With AM05, we obtain for Fe3GaN (space group Pm-3m, no. 221) (remark: doubtful: a missing or small moment may come from starting with too little spin, or none) a cell volume per atom of 10.0 Å³ per atom.

Calculations on CSi9 (space group I-4) with Tersoff (force field) yield a cell volume per atom of 17.4 Å³ per atom.

Experiment gives KTaO3 (Pm-3m) a volume of 12.69 Å³/atom (298 K, diffraction). With revTPSS, we obtain for cubic KTaO3 a cell volume per atom of 12.9 Å³ per atom.

In the lab, unstrained La3Re2O10 (C2/m) shows a volume of 13.31 Å³/atom (diffraction). With PBE, we obtain for La3Re2O10 (space group C2/m, no. 12) (-2.25% (001) biaxial strain) a cell volume per atom of 13.5 Å³ per atom.

With PET-OMat-S (machine-learned potential), we obtain for TaMoCo6 (space group P-6m2) (-1.5% biaxial strain in the (0001) plane) a cell volume per atom of 11.5 Å³ per atom.

With PET-OMat-S (machine-learned potential), we obtain for Hf2MoTiO8 (space group P-4m2, no. 115) a cell volume per atom of 10.7 Å³ per atom.

With PBE, we obtain for V6GeSi (space group Pm-3) (+2.4% uniaxial strain along [001]) a cell volume per atom of 13.3 Å³ per atom.

Calculations on GeTi3O8 (space group P3, no. 143) with MACE-MPA-0 (machine-learned potential) yield a cell volume per atom of 21.9 Å³ per atom.